First-principles data

crystal  symmetry  case  functional  result  expt.
Zr3Pd4Sb4  I-42m  -  GGA-PBEsol  volume 22.4 A^3/atom  -
HfZrMo4O16  C2  biaxially strained by +1% in the (001) plane  r²SCAN  strong-absorption onset (α = 10 μm⁻¹) 3.691 eV; RI at 589 nm 2.411; Im(ñ) at 589 nm 0.000; RI at 193 nm 2.071  -
ThPb  Pm-3m  -  GGA-PBEsol  volume 29.2 A^3/atom  ThPb (I41/amd): volume = 29.15 Å³/atom (diffraction)
FeMn3Pd3  P1  -  GGA-PBEsol  mean density of states in a window of roughly ±0.4 eV centred on EF 1.019 states/eV per atom; maximum site-projected spin moment 3.534 μB  -
Lu2Si2O7 (lutetium disilicate)  C2/m  pressurized to 3 GPa  r²SCAN  hole effective mass (harmonic mean over directions) 2.671 m_0  -
HgCdSeTe  P-4m2  Pmm2 ordered phase, 33% dissimilar pairs  PBE0-1/3  calculated VBM–CBM gap 1.53 eV  -
MgSbSe2I  C2/m  -  r²SCAN  hole effective mass (harmonic mean over directions) 0.712 m_0  -
ZrPd5Ag2  I4/mmm  -  MACE-MPA-0 (machine-learned potential)  stiffness matrix element C44 64.12 GPa; Poisson's ratio νH in the Hill approximation 0.326; vL (polycrystal) 4.312 km s⁻¹; polycrystalline transverse sound velocity 2.189 km s⁻¹; elastic-constant Debye temperature TD 286.3 K  -
BaSrRhGe  R3m  biaxially strained by -1% in the (0001) plane  GGA-PBEsol  calculated VBM–CBM gap 0.00 eV  -
CrSi2 (chromium disilicide)  Fddd  [010], [100] shear strain component = +1.12%  HSE  strong-absorption onset (α = 10 μm⁻¹) 1.431 eV; reflectivity R(λ = 589 nm) 41.69 %; RI at 589 nm 4.462; Im(ñ) at 589 nm 0.879; RI at 193 nm 3.258; Im(ñ) at 193 nm 3.528  CrSi2 (P6222): refractive index = 5.697 (at 13776 nm, polycrystalline film)
C5N4  R3c  -  r2SCAN+D3(BJ)  stiffness matrix element C33 33.55 GPa; stiffness matrix element C44 7.15 GPa; Poisson's ratio νH in the Hill approximation 0.153  -
MnWP2  P63/mmc  -  DFT-LDA  net spin moment 0.32 μ_B/atom  -